r2SCAN predicts that Y2Co2In (P4/mbm) (remark: doubtful: it relaxed to a cell whose proportions differ from the given one's by over 8%) has an average volume per atom of 21 Å³/atom.
GAM predicts that a Sn atom occupying a Sb lattice site (Sn$_{\mathrm{Sb}}$) (site 2 of 5) in In$_{4}$Ga$_{4}$As$_{3}$Sb$_{5}$ (Pmm2, no. 25) (sublattice concentration 1/10) (remark: doubtful: it includes the strain energy of another functional's geometry) has a ΔE$_{sub}$ of 0.7 eV.
rVV10 gives a Bi atom occupying a Sn lattice site (Bi$_{\mathrm{Sn}}$) (next to 3 S and 3 Se) in Sn$_{2}$GeS$_{2}$Se$_{4}$ (P3m1, no. 156) (sublattice concentration 1/8) (remark: doubtful: it relaxed to a cell whose proportions differ from the given one's by over 8%) a calculated HOMO-LUMO energy gap ΔE$_{HL}$ of 0.000 eV.
PBEsol predicts that a neutral Pt-on-In antisite in Pt6AgIn (P4/mmm) (32-atom cell) has a near-Fermi-level density of states (DOS, window half-width ≈ 0.4 eV) of 0.888 states/eV per atom.
SCAN predicts that CuAuAl$_{2}$Se$_{4}$ (I$\bar{4}$, no. 82) has a hole effective mass m$_{h}$* harmonically averaged over directions of 0.433 mₑ.
r²SCAN+D3(BJ)-ATM predicts that a Ta atom occupying a Mg lattice site (Ta$_{\mathrm{Mg}}$) in calcium titanate-type MgAl$_{2}$O$_{4}$ (sublattice concentration 1/10) has a calculated maximum gap around the Fermi energy of 4.604 eV and a calculated HOMO-LUMO energy gap ΔE$_{HL}$ of 1.180 eV.
WC predicts that Ni$_{2}$CuAg$_{5}$Al$_{2}$ (Pm, no. 6) has a near-Fermi-level density of states (DOS, window half-width ≈ 0.4 eV) of 0.648 states/eV per atom, a spin polarization near the Fermi level of -26.18 %, a maximum local spin moment of 0.359 μ_B and a mixing energy relative to NiCu$_{3}$Al and NiAg$_{3}$Al in the R3m structure of 24.04 meV atom⁻¹.
SevenNet-l3i5 (machine-learned potential) gives Sc substituting for Mo (site 2 of 3) in TaMo3Se6Te2 (P3m1) (1 in 9) (remark: doubtful: it includes the strain energy of another functional's geometry) a ΔE$_{sub}$ of -1.5 eV.
r2SCAN predicts that an Au atom occupying a Ta lattice site (Au$_{\mathrm{Ta}}$) (site 1 of 2) in 6R-TaSe$_{2}$ (R3m, no. 160) (sublattice concentration 1/8) has a near-Fermi-level density of states (DOS, window half-width ≈ 0.4 eV) of 0.511 states/eV per atom.
r²SCAN+rVV10 gives Cs$_{2}$MoOBr$_{5}$ (I4mm, no. 107) a maximum local spin moment of 0.474 μ_B.
r2SCAN gives a (110)-oriented surface of InSnBi (F$\bar{4}$3m, no. 216) (film thickness 7.8 Å) a work function of 4.2 eV.
HSEsol gives a (100)-oriented surface of CaZnGa$_{3}$ (I4mm, no. 107) (film thickness 8.3 Å) a calculated energy band gap of 0.0 eV.
MS-PBEl gives a neutral Pt vacancy in Ca2PtPdSn4 (Amm2) (32-atom cell, from the pure elements) (remark: doubtful: it includes the strain energy of another functional's geometry) a defect formation energy of 2.2 eV.
HSE06 gives a (010)-oriented surface of Pb$_{5}$S$_{2}$SeTe$_{2}$ (Imm2, no. 44) (film thickness 12.4 Å) an average distance from each atom to its closest neighbor of 2.862 Å, a slab thickness between the outermost nuclei of 10.06 Å and a smallest interatomic separation of 2.681 Å.
SCAN+rVV10 gives a (10$\bar{1}$0)-oriented surface of MnIr$_{3}$Al$_{2}$ (P$\bar{3}$m1, no. 164) (film thickness 14.7 Å) a near-Fermi-level density of states (DOS, window half-width ≈ 0.2 eV) of 0.367 states/eV per atom, a spin polarization near the Fermi level of 33.13 % and a maximum local spin moment of 3.657 μ_B.
HSE06 gives fergusonite LaNbO$_{4}$ a calculated minimum direct energy gap of 5.533 eV. When it is measured, the band gap is 4.35 eV (monoclinic fergusonite, powder, UV-vis diffuse reflectance).
HSE06 gives P substituting for S (site 2 of 2) in Sr5S4Se (C2/m) (1 in 12) a unit-cell edge length a of 14.33 Å, a cell length b of 4.324 Å, a c of 10.49 Å, a ⟨d$_{NN}$⟩ (dopant site, 6-fold coordination) of 3.084 Å and a relative variation of the volume per atom of 0.736 %.
PBEsol predicts that a (100)-oriented surface of SrAg$_{3}$Ga$_{2}$ (C2/m, no. 12) (film thickness 14.8 Å) has a work function of 3.4 eV.
r²SCAN+SOC predicts that the (100) surface of BaAg2Sn2 (I4/mmm) (4.8 Å film) has a calculated energy band gap of 0.0 eV.
WC predicts that a (11$\bar{2}$0)-oriented surface of LaCrAs$_{2}$ (R$\bar{3}$m, no. 166) (film thickness 4.0 Å) has a net magnetization of 0.8 μB per atom.
r²SCAN+rVV10 gives the (110) surface of CoCuAl2 (Fm-3m) (4.1 Å film) a work function of 4.8 eV.
r²SCAN+rVV10 gives a (100)-oriented surface of CsAlCl$_{4}$ (Pnma, no. 62) (film thickness 11.6 Å) a specific surface energy of 0.2 J/m^2.
r2SCAN predicts that a (0001)-oriented surface of CrAl$_{3}$ (P6$_{3}$/mmc, no. 194) (film thickness 9.1 Å) (remark: doubtful) has a M$_{orb}$ for the most magnetic atomic species of -0.004 μ_B.
PBEsol predicts that MgAs$_{2}$ (Cmce, no. 64) has an average volume per atom of 21 Å³/atom.
HSE06+D3(BJ) predicts that a neutral S interstitial (S$_{\mathrm{i}}$) in PdSnS$_{4}$ (C2/m, no. 12) (36 atoms per supercell) has a calculated maximum gap around the Fermi energy of 0.847 eV and a calculated HOMO-LUMO energy gap ΔE$_{HL}$ of 0.847 eV.
r2SCAN predicts that PdNiSb (F$\bar{4}$3m, no. 216) has a unit-cell edge length a of 5.896 Å.
HISS gives the (110) surface of Mg3ZnAl (C2/m) (4.2 Å film) a work function of 3.4 eV.
HSE06 predicts that TaRu3Ge2 (P4/mmm) has a calculated energy band gap of 0.0 eV.
r²SCAN+SOC gives a neutral Au-on-La antisite defect (Au$_{\mathrm{La}}$) in La$_{2}$Au$_{3}$Zn$_{4}$Ga (P$\bar{4}$m2, no. 115) (30 atoms per supercell) a near-Fermi-level density of states (DOS, window half-width ≈ 0.4 eV) of 0.491 states/eV per atom.
WC predicts that the (110) surface of SrLa2 (I4/mmm) (13.2 Å film) (remark: doubtful: it includes the strain energy of another functional's geometry) has a specific surface energy of 0.7 J/m^2.
r2SCAN predicts that Hf$_{2}$Ti$_{3}$VN$_{6}$ (Pm, no. 6) has a near-Fermi-level density of states (DOS, window half-width ≈ 0.4 eV) of 0.395 states/eV per atom, a spin polarization near the Fermi level of 8.69 % and a maximum local spin moment of 1.790 μ_B.
rev-vdW-DF2 gives Cu2BiF8 (C2/m) a net magnetization of 0.2 μB per atom.